Calculated properties

Compound, Space group, Case, Method, Remark, Result, measured
2H-silicon carbide, P6₃mc, -, DFT (PBEsol), -, G_Hill 184.7 GPa; Young's modulus E in the Hill approximation 434.2 GPa; elastic stiffness constant C11 504.3 GPa; elastic stiffness constant C12 111.0 GPa; elastic stiffness constant C13 57.40 GPa, "SiC (phase not stated): shear modulus = 168 GPa (298 K); SiC (α, P63mc): Young's modulus = 420 GPa (ceramic, pressureless sintered, about 96-99% dense, with sintering additives)"
hcp yttrium, -, -, DFT (PBEsol), -, intrinsic resistivity at 300 K 49.9 μΩ-cm, "resistivity = 58.5 μΩ cm (295 K, ideal, residual resistivity subtracted)"
VTa₂C₃, P3̄m1, -, DFT (PBEsol), -, V/N 10.3 Å³ per atom, -
HfZrN₂, R3m, -, DFT (PBEsol), -, bulk modulus B 198 GPa, -
AlAg3, Pm-3m, -, PET-OMAD-S (machine-learned potential), -, bulk modulus B 106 GPa, -
zinc-blende aluminum phosphide, -, +1.6% [001] uniaxial strain, DFT (PBEsol), -, Hill-averaged Poisson ratio 0.271; polycrystalline longitudinal sound velocity 7.899 km s⁻¹; polycrystalline transverse sound velocity 4.426 km s⁻¹; θD from elastic constants 535.5 K, unstrained AlP (F-43m): Debye temperature = 687 K (300 K)
TiSiC2, P-4m2, -, PET-OMAD-S (machine-learned potential), -, bulk modulus B 184 GPa, -
rock-salt calcium telluride, Fm3̄m, -, DFT (PBEsol), -, calculated E_gap 1.35 eV, optical gap = 4.1 eV
HfZr2AlN4, I-4m2, -, SevenNet-l3i5 (machine-learned potential), -, lowest zone-center optical phonon frequency (negative if imaginary) -85.91 cm⁻¹, -
ScAuGe, P6₃mc, -1.5% biaxial strain parallel to (0001), AM05, doubtful, density of states within about 0.2 eV of the Fermi energy 0.186 states/eV per atom, -
rutile zinc fluoride, -, -, PBEsol+D3, -, V/N 11.5 Å³ per atom, volume = 11.56 Å³/atom (diffraction)
rock-salt lead selenide, Fm3̄m, -, DFT (PBEsol), -, bulk modulus B 54 GPa, "bulk modulus = 47.7 GPa (cubic, from single-crystal elastic constants)"